DFT results

At the r2SCAN+D3(BJ)-ATM level, Y<sub>6</sub>C<sub>3</sub>Se<sub>2</sub>S (#12) shows a volume of 20 Å³ per atom.

At the hybrid DFT (HSE06) level, Ga<sub>2</sub>In<sub>4</sub>P<sub>3</sub>As<sub>3</sub> (#156) shows a volume of 25 Å³ per atom.

At the DFT-PBEsol level, ordered In<sub>0.2</sub>Sc<sub>0.4</sub>Al<sub>0.4</sub>N (#44) shows a volume of 13 Å³ per atom.

At the DFT-PBEsol level, MgCN2 (R-3m) (-2% biaxial strain in the (0001) plane) shows a volume of 10 Å³ per atom.

At the DFT (r2SCAN) level, Sn7Si (I-42m) shows a volume of 26 Å³ per atom.

According to hybrid DFT (HSE06), MgPd<sub>2</sub>Pt<sub>2</sub> (#71) has a volume of 15 Å³ per atom.

According to DFT-PBEsol, Al<sub>4</sub>Ga<sub>2</sub>Sb<sub>3</sub>As<sub>3</sub> (#25) has a volume of 26 Å³ per atom.

At the hybrid DFT (HSE06) level, WZrK<sub>2</sub>O<sub>6</sub> (#225) shows a volume of 13 Å³ per atom.

At the DFT-PBEsol level, Ga7PSb6 (I-4m2) shows a volume of 27 Å³ per atom.

According to PET-OMAD-S+D3(BJ) (machine-learned potential), AlGa<sub>5</sub>As<sub>6</sub> (#156) has a volume of 22 Å³ per atom.

Measurements on unstrained Pt3Co (Pm-3m) find a volume of 14.06 Å³/atom (diffraction). According to MEAM (force field), Pt<sub>3</sub>Co (#221) (-3% biaxial strain in the (001) plane) has a volume of 14 Å³ per atom.

Experiment gives Si (Ia-3) a volume of 18.26 Å³/atom (diffraction). At the PET-MAD-S 1.6 (machine-learned potential) level, BC8 silicon shows a volume of 18 Å³ per atom.

At the hybrid DFT (HSE06) level, SnAu<sub>2</sub>BaTe<sub>4</sub> (#23) shows a volume of 36 Å³ per atom.

At the DFT-PBEsol level, AuZrGe<sub>2</sub> (#129) shows a volume of 18 Å³ per atom.

At the DFT (LDA) level, ordered AuAlS<sub>0.5</sub>Se<sub>1.5</sub> (#5) shows a volume of 22 Å³ per atom.

At the DFT (LDA) level, AgAuAl2O4 (P-6m2) shows a volume of 11 Å³ per atom.

Experimentally, AgNCO (R-3) has a volume of 16.27 Å³/atom (diffraction). At the DFT-PBEsol level, rhombohedral silver fulminate (AgNCO) shows a volume of 17 Å³ per atom.

According to DFT-PBEsol, PtNiAs<sub>4</sub> (#14) has a volume of 17 Å³ per atom.

At the mBEEF level, RbLiPdF6 (P312) shows a volume of 16 Å³ per atom.

At the hybrid DFT (HSE06) level, TiWO<sub>4</sub> (#44) shows a volume of 16 Å³ per atom.

At the DFT (r2SCAN) level, VTi<sub>3</sub>C<sub>2</sub>P<sub>2</sub> (#156) shows a volume of 12 Å³ per atom.

At the PET-OMat-S (machine-learned potential) level, ordered Cd<sub>0.2</sub>Hg<sub>0.6</sub>Zn<sub>0.2</sub>S (#160) (at 1 GPa) shows a volume of 25 Å³ per atom.

According to DFT-PBEsol, Al<sub>3</sub>In<sub>2</sub>IrSc<sub>3</sub> (#189) has a volume of 19 Å³ per atom.

According to DFT (r2SCAN), PbBe<sub>2</sub>SiP<sub>4</sub> (#82) has a volume of 19 Å³ per atom.

At the DFT-PBEsol level, ordered Sr<sub>0.2</sub>Ca<sub>0.8</sub>O (#12) (-0.8% biaxial strain in the (001) plane) shows a volume of 14 Å³ per atom.

At the DFT-PBEsol level, ordered InP<sub>0.2</sub>As<sub>0.8</sub> (#82) shows a volume of 28 Å³ per atom.

At the DFT (r2SCAN) level, Fr2AsCl5 (I4mm) shows a volume of 37 Å³ per atom.

According to DFT (r2SCAN), Pt<sub>2</sub>PdFe (#123) (-1.5% uniaxial strain along [110]) has a volume of 15 Å³ per atom.

According to DFT-PBEsol, InAl4N5 (I-4) has a volume of 11 Å³ per atom.

When unstrained WS2 (P63/mmc) is measured, the volume is 17.68 Å³/atom (diffraction). According to vdW-DF-cx, 2H-WS2 (P63/mmc) (+1.5% uniaxial strain along [11-20]) has a volume of 18 Å³ per atom.

At the OFR2 level, InAuNi<sub>2</sub> (#123) shows a volume of 14 Å³ per atom.

According to SevenNet-0 (machine-learned potential), Ag<sub>3</sub>Sc<sub>2</sub> (#139) has a volume of 20 Å³ per atom.